First-principles data

Q: What does PBEsol+U give for ThSi2-type YSi2?
A: The mean density of states in a window of roughly ±0.2 eV centred on EF is 0.402 states/eV per atom.

Task: estimate the MACE-MPA-0 (machine-learned potential) result for rutile-type ZrO2 (P42/mnm) (remark: without LO-TO splitting).
Answer: highest Γ-point phonon frequency 721 cm^-1
Measurements on ZrO2 (monoclinic, P21/c) find a highest zone-centre phonon of 753 cm⁻¹ (powder, Raman spectroscopy).

Q: What does rev-vdW-DF2 give for In2Ga3BP6 (No. 25)?
A: The theoretical smallest direct gap is 0.417 eV.

Task: estimate the PET-OMAD-S (machine-learned potential) result for Na2Ag2Br3I (P4/mmm).
Answer: compression modulus 33 GPa

Task: estimate the DFT-HSE06 result for K2EuCdBiSb (No. 24).
Answer: maximum spin magnetic moment on a single atom 6.968 μ_B

Q: What does MS-B86bl give for CdPdAu6 (No. 139) (at 6 GPa)?
A: The mean atomic volume is 16.5 Å³/atom.

Task: estimate the MACE-MPA-0+D3(BJ) (machine-learned potential) result for zincblende CdSe (+2% uniaxial strain along [110]).
Answer: mean atomic volume 29.0 Å³/atom
When unstrained CdSe (P63mc) is measured, the volume is 28.05 Å³/atom (diffraction).

Task: estimate the r2SCAN-L result for LiRuF6 (No. 149) (+1.2% biaxial strain in the (0001) plane).
Answer: net magnetization 0.38 μ_B/atom